compound & symmetry & system & theory & result & experimental value \\
\hline
Ca3SnSe4 (calcium tin selenide) & Pm-3m, no. 221 & - & hybrid DFT (HSE06) & E_f -1.8 eV/atom & - \\
CaYAgS3 (calcium yttrium silver sulfide) & P2_1/m, no. 11 & (001) surface plane, 8.8 Å film & DFT (r2SCAN) & specific surface energy 0.5 J/m2 & - \\
RhTeCl & C2/m & sheet, 2 layers & rVV10 & theoretical smallest direct gap 0.837 eV & bulk RhTeCl (C2/m): band gap = 0.7 eV (295 K, transmission EELS excitation onset) \\
Li2B2S5 & Cmcm & Ge substituting for B, 1 in 8 & PBEsol+D3(BJ) & theoretical electronic gap between occupied and empty levels 0.357 eV & - \\
Cs2Rb2AgAuP2 & C2 & - & DFT (PBEsol) & volume per atom 32 Å³/atom & - \\
MgLaIrSi2 (magnesium lanthanum iridium silicide) & I-4m2, no. 119 & (100) surface plane, 8.2 Å film & optB86b-vdW & density of states within about 0.2 eV of the Fermi energy 0.657 states/eV per atom & - \\
Ti3FeRh2 intermetallic & P4/mmm, no. 123 & - & MACE-MPA-0 (machine-learned potential) & E_f -0.6 eV/atom & - \\
Mo2P3 (molybdenum phosphide) & P-6m2, no. 187 & neutral vacancy on the Mo sublattice, 35-atom cell, P-rich & DFT (PBEsol) & formation energy 2.2 eV & - \\
La3Bi2S (lanthanum bismuth sulfide) & P-3m1, no. 164 & (11-20) surface plane, 4.5 Å film & hybrid DFT (HSE06) & theoretical bandgap energy 0.0 eV & - \\
Cu2InSn intermetallic & Pmmn, no. 59 & (100) surface plane, 8.2 Å film & hybrid DFT (HSE06) & theoretical bandgap energy 0.0 eV & - \\
Sr3In4Ga2 intermetallic & C2/m, no. 12 & (010) surface plane, 9.7 Å film & optB88-vdW & density of states within about 0.2 eV of the Fermi energy 0.651 states/eV per atom & - \\
delafossite YCuO2 & R-3m, no. 166 & W replacing Cu, 1 in 13 & DFT (r2SCAN) & net spin magnetisation per cell 1 μB & - \\